crystal & space group & system & expt. & theory & result \\
\hline
ZnAl & R-3m & +1% biaxial strain in the (0001) plane & - & PET-OMAD-S (machine-learned potential) & volume 15.4 Å³ per atom \\
Ge₂Y₂Te₅ & P3̄m1 & +3% biaxial strain in the (0001) plane & - & rev-vdW-DF2 & strain normal to the (0001) plane -2.257 % \\
lithium nickel palladium arsenide (Li₄NiPdAs₄) & C2/m & +1% biaxial strain in the (001) plane & - & DFT-LDA & volume 16.8 Å³ per atom \\
argutite (GeO₂) & - & +1.5% biaxial strain in the (110) plane & - & rigid-ion Morse (force field) & lowest optical phonon at the zone centre (negative if imaginary) 203.0 cm⁻¹ \\
gallium niobium oxide (GaNbO₄) & P4̄m2 & - & GaNbO4 (C2): volume 12.59 Å³/atom (diffraction) & r2SCAN meta-GGA & volume 10.2 Å³ per atom \\
Zn₇S₄Se₃ & R3m & -0.8% biaxial strain in the (0001) plane & - & GGA-PBEsol & electron effective mass 0.14 electron masses \\
gallium telluride (GaTe) & - & 2D form, +2% uniaxial strain in its plane, at right angles to a shortest lattice vector & - & GGA-PBEsol & calculated smallest direct gap 1.533 eV \\
WMoS4 & - & sheet, +1.5% biaxial strain in its plane & - & Stillinger-Weber (force field) & energy relative to the unstrained cell 5.536 meV/atom; mean in-plane stress, positive in tension 2.019 N/m \\
Al₄PN₃ & P4̄3m & - & - & optB86b-vdW & lowest optical phonon at the zone centre (negative if imaginary) 240.4 cm⁻¹ \\
titanium tantalum niobium carbide (Ti₃TaNb₂C₆) & P2/m & +3% shear strain between [100] and [001] & - & r2SCAN meta-GGA & mean distance to the nearest neighbour 2.179 Å; shortest distance from Ti to its first shell of neighbours 2.169 Å; longest distance from Ti to its first shell of neighbours 2.249 Å \\
hafnium zirconium niobium nitride (Hf₄ZrNbN₆) & P3m1 & - & - & GGA-PBE & volume 11.6 Å³ per atom \\
SiGa & I4̄m2 & - & - & GGA-PBEsol & volume 16.5 Å³ per atom \\